Computed values

Q: What does optB86b-vdW give for ordered GeSe$_{0.25}$S$_{1.75}$ [Cc]?
A: The computed least direct gap is 1.47 eV.

Q: What does r2SCAN give for Cd2Si2As3P [C2]?
A: The computed least direct gap is 1.38 eV.

Q: What does HSE06 give for ordered Ga$_{0.25}$Al$_{0.75}$N [P6$_3$mc]?
A: The computed least direct gap is 4.95 eV, the computed band gap with spin-orbit coupling is 4.95 eV, the density is 4.04 g/cm³ and the energy above competing phases is 3 meV/atom.
In experiments on Ga0.25Al0.75N (alloy, wurtzite, P63mc), the band gap is 5.25 eV (film, 300 K, deep-UV photoluminescence).

Task: estimate the HSE06+D3 result for Bi$_2$Li$_6$SbY [R3m].
Answer: computed least direct gap 1.26 eV, density 5.97 g/cm³ and energy above competing phases 3 meV/atom

Q: What does HSE06 give for ordered Sc$_{0.5}$In$_{0.5}$N [R$\bar{3}$m]?
A: The computed least direct gap is 3.75 eV and the computed band gap with spin-orbit coupling is 3.07 eV.

Q: What does HSE06 give for Sr3GeO5 [P4/ncc]?
A: The computed least direct gap is 4.63 eV.

Task: estimate the HSE06 result for Ba$_2$GaN$_4$Nb [C2/c].
Answer: computed least direct gap 2.71 eV, computed band gap with spin-orbit coupling 2.56 eV, density 4.89 g/cm³ and energy above competing phases 195 meV/atom

Task: estimate the r²SCAN+rVV10 result for PbPtSe3 [Pnma].
Answer: computed least direct gap 0.67 eV

Q: What does HSE06 give for CaKO$_4$V [Cc]?
A: The computed least direct gap is 5.68 eV, the density is 2.27 g/cm³ and the energy above competing phases is 51 meV/atom.

Q: What does HSE06 give for Ga$_2$HgTe$_2$ [P$\bar{6}$m2]?
A: The computed least direct gap is 1.50 eV.

Q: What does r²SCAN+U give for PbVO3 [Imma]?
A: The computed least direct gap is 1.79 eV.

Q: What does HSE06 give for CuAu-ordered CuInS2 [P-4m2]?
A: The computed least direct gap is 1.12 eV.
In the lab, CuInS2 (chalcopyrite, I-42d) shows a band gap of 1.5 eV (298 K).

Task: estimate the HSE06 result for SrSiTeO6 [#149].
Answer: computed least direct gap 5.69 eV

Task: estimate the HSE06 result for LaMoO3 [Pnma].
Answer: computed least direct gap 2.59 eV, density 7.16 g/cm³ and energy above competing phases 46 meV/atom

Task: estimate the HSE06 result for O$_7$Pt$_2$Y$_2$ [Imma].
Answer: computed least direct gap 3.53 eV, density 8.67 g/cm³ and energy above competing phases 69 meV/atom

Q: What does HSE06 give for N$_2$O$_9$Si$_6$ [R$\bar{3}$c]?
A: The computed least direct gap is 6.90 eV.

Q: What does HSE06 give for In$_2$S$_5$Ti [P$\bar{1}$]?
A: The computed least direct gap is 1.60 eV.

Q: What does HSE06 give for LiAlTe2 [I-42d]?
A: The computed least direct gap is 3.08 eV.

Task: estimate the HSE06 result for PtSSi [P2$_1$3].
Answer: computed least direct gap 2.23 eV

Q: What does HSE06 give for wurtzite GaSb [P6$_3$mc]?
A: The computed least direct gap is 0.74 eV.
In experiments on GaSb (P63mc), the band gap is 0.84 eV (nanostructure, monochromated valence EELS onset).

Task: estimate the HSE06 result for HgZn2SbI3 [Pmm2].
Answer: computed least direct gap 1.30 eV

Q: What does HSE06 give for AgCuSiTe$_3$ [Cc]?
A: The computed least direct gap is 0.98 eV.

Q: What does HSE06 give for FO$_2$V [Cc]?
A: The computed least direct gap is 2.94 eV.

Q: What does HSE06+D3 give for KO$_2$ [Immm]?
A: The computed least direct gap is 2.64 eV, the density is 2.36 g/cm³ and the energy above competing phases is -108 meV/atom.
When KO2 (I4/mmm) is measured, the density is 2.14 g/cm³ (calculated from lattice constants, X-ray).